| Formula | Space group | System | Method | Remark | Result | lab value |
|---|---|---|---|---|---|---|
| tellurite (TeO<sub>2</sub>) | - | under uniaxial strain of -1.6% in the [001] direction | DD-r2SCANH | - | calculated minimum vertical band gap 4.056 eV | unstrained TeO2 (Pbca): optical gap = 3.7 eV (optical absorption) |
| Sn<sub>6</sub>Ru<sub>5</sub>Mn | C2/m | - | PBEsol | - | B<sub>0</sub> 147 GPa | - |
| AuNiPd<sub>6</sub> | P4/mmm | ferromagnetic (100) planes stacked antiferromagnetically | r2SCAN | - | atomic volume 14.9 Å3/atom | - |
| C6F4Cl2 | P21/c | - | HSE06+D3(BJ) | - | calculated minimum vertical band gap 5.016 eV | - |
| CBr3F3Si | C2/m | - | rVV10 | - | formation energy -1.33 eV per atom | - |
| Ti2MoCu | Fm-3m | - | OFR2 | - | atomic volume 14.7 Å3/atom | - |
| Pt2Cu7 | P-31m | - | PBEsol | - | formation energy -0.06 eV per atom | - |
| PtIrGe<sub>2</sub>Si<sub>2</sub> | R-3m | - | HSE06 | doubtful: it includes the strain energy of another functional's geometry | formation energy -0.44 eV per atom | - |
| TiMoAs2 | Pmc21 | -1% uniaxial strain along [001] | SOGGA | - | atomic volume 15.9 Å3/atom | - |
| InHg<sub>2</sub>CuS<sub>4</sub> | Cm | - | PET-MAD-S 1.6 (machine-learned potential) | - | VRH shear modulus G 17.69 GPa; isotropic Young's modulus in the Voigt–Reuss–Hill (VRH) scheme 48.17 GPa; Poisson's ratio (Voigt–Reuss–Hill average) 0.362; longitudinal acoustic velocity (polycrystalline average) 3.615 km s⁻¹; aggregate shear-wave velocity V<sub>S</sub> 1.682 km s⁻¹; Debye temperature from elastic wave velocities 196.9 K | - |
| Pt2Ni2AgRu3 | I4mm | - | PET-OMat-S (machine-learned potential) | - | atomic volume 14.0 Å3/atom | - |
| Mn2Co3Si | Cmmm | -1.5% biaxial strain in the (001) plane | PBEsol+DMFT | - | calculated energy gap 0.00 eV | - |
| GaTi<sub>2</sub>BaO<sub>6</sub> | Cm | - | PBEsol | - | atomic volume 11.4 Å3/atom | - |
| MgZnO2 | Cm | - | r2SCAN | - | formation energy -2.30 eV per atom | - |
| NiPt<sub>7</sub> | I4/mmm | - | SevenNet-l3i5 (machine-learned potential) | not the ground state | atomic volume 15.3 Å3/atom | - |
| Zn2MoO4 | C2/c | +1.2% uniaxial strain along [010] | r2SCAN | doubtful | conduction-band effective mass 0.56 mₑ | - |